First-principles data

We ran SevenNet-0 (machine-learned potential) on B2NAs [Cm, #8] (remark: doubtful: it relaxed to a cell whose proportions differ from the given one's by over 8%) and found that its formation energy from the elements is -0.15 eV per atom.
We ran PBEsol on GaVC2 [R3m, #160] and found that its computed band-gap energy is 0.56 eV.
We ran rVV10 on tetragonal FeTe [P4/nmm] and found that its density of electronic states g(E) within roughly 0.4 eV on either side of the Fermi level is 0.726 states/eV per atom, its spin polarisation in the vicinity of the Fermi level is 10.43 % and its largest on-site spin moment is 1.988 μ_B. When it is measured, the ordered moment is 2.3 μB (for Fe, approximate).
We ran PBEsol on substitutional Bi on the Ti site (site 2 of 2) in HfWTi2O8 [Cmm2, #35] (1 of 4 replaced) and found that its substitutional energy is 5.25 eV.
When an YSc3InN5(010) slab [Imm2, #44] (9.2 Å thin film) is calculated with PBE, the electron affinity (EA) is 2.98 eV.
When neutral Ge on the Si site (site 3 of 4) in Si2CGe [R3m, #160] (32-atom supercell) is calculated with PBE+D3(BJ), the mean radial displacement of the defect's first coordination shell (positive outward) is 0.063 Å and the largest host-atom relaxation distance is 0.063 Å.
We ran PBE on the (11-20) surface of CdZnSe2 [R3m] (4.2 Å film) and found that its mean distance to the closest neighbouring atom is 2.454 Å, its slab thickness between the outermost nuclei is 2.712 Å and its minimum distance between any two atoms is 2.396 Å.
When the (010) surface of ZnWO4 [P2/c] (5.8 Å film) is calculated with HSE06@PBE, the computed band-gap energy is 5.21 eV.
We ran PBE on hexagonal TaSi2 and found that its mean atomic volume is 14.7 Å³/atom. Experimentally, TaSi2 (P6222) has a volume of 14.47 Å³/atom (diffraction).
When an α-quartz GeO2(0001) slab (7.6 Å thin film) is calculated with PBE0@PBE, the electron affinity (EA) is 4.67 eV.
We ran r2SCAN on NbPSe [C2/m] and found that its computed band-gap energy is 0.00 eV.
We ran PBEsol on a Ti2HfCN2(110) slab [I4/mmm, #139] (8.8 Å thin film) and found that its density of electronic states g(E) within roughly 0.2 eV on either side of the Fermi level is 0.298 states/eV per atom.
When substitutional Bi on the Ta site (site 2 of 2) in TaWN2 [Pmm2, #25] (1 of 6 replaced) is calculated with r2SCAN, the density of electronic states g(E) within roughly 0.4 eV on either side of the Fermi level is 0.329 states/eV per atom.
We ran HSE06@PBE on a NaCl-type GaN(001) slab (12.7 Å thin film) and found that its VBM depth below vacuum is 5.37 eV. In experiments on GaN (P63mc), the ionisation energy is 7.5 eV (p-type; sum of electron affinity and band gap).
When ordered In0.5Ga0.5As0.25P0.25Sb0.5 [Cm, #8] is calculated with PET-MAD-S 1.6 (machine-learned potential), the mean atomic volume is 28.0 Å³/atom.
When the (100) surface of Sn2SSe [Pmn21] (6.2 Å film) is calculated with PBE, the computed minimum direct band gap is 0.945 eV.
We ran PBE+D3(BJ) on InOCl [Pmmn, #59] and found that its hole effective mass m_h* harmonically averaged over directions is 1.427 mₑ.
We ran HSE06 on Ga3PAs2 [P3m1] and found that its computed largest spacing between adjacent energy levels near the Fermi level is 1.324 eV and its computed occupied-unoccupied gap is 1.324 eV.
We ran rev-vdW-DF2 on a 2D sheet of 2H-WTe2 (4-layer) and found that its mean distance to the closest neighbouring atom is 2.736 Å, its out-of-plane distance between the outermost atoms is 24.80 Å and its average interlayer spacing is 7.051 Å.
We ran PET-OMat-S (machine-learned potential) on PtNiGe2 [Pmc21, #26] and found that its mean atomic volume is 15.2 Å³/atom.
We ran PBEsol on MgCr2O4 [I41/amd, #141] and found that its computed largest spacing between adjacent energy levels near the Fermi level is 1.377 eV and its computed occupied-unoccupied gap is 1.377 eV. As measured, MgCr2O4 (Fd-3m) has a band gap of 3.47 eV (nanostructure, UV-vis absorbance).
We ran r2SCAN on a fcc La(001) slab (15.4 Å thin film) (remark: doubtful) and found that its density of electronic states g(E) within roughly 0.2 eV on either side of the Fermi level is 1.639 states/eV per atom.
We ran PW91 on the neutral Ba vacancy in Ba2ZrSnO6 [Fm-3m, #225] (40-atom supercell) and found that its computed largest spacing between adjacent energy levels near the Fermi level is 3.646 eV and its computed occupied-unoccupied gap is 0.000 eV. When undoped BaZr0.5Sn0.5O3 (alloy, Pm-3m) is measured, the band gap is 4.2 eV (UV-vis diffuse reflectance at room temperature).
We ran MACE-MPA-0+D3(BJ) (machine-learned potential) on Sn substituting for Al (site 1 of 3) in InAl3O6 [R3] (1 in 12) and found that its substitutional energy is 4.95 eV.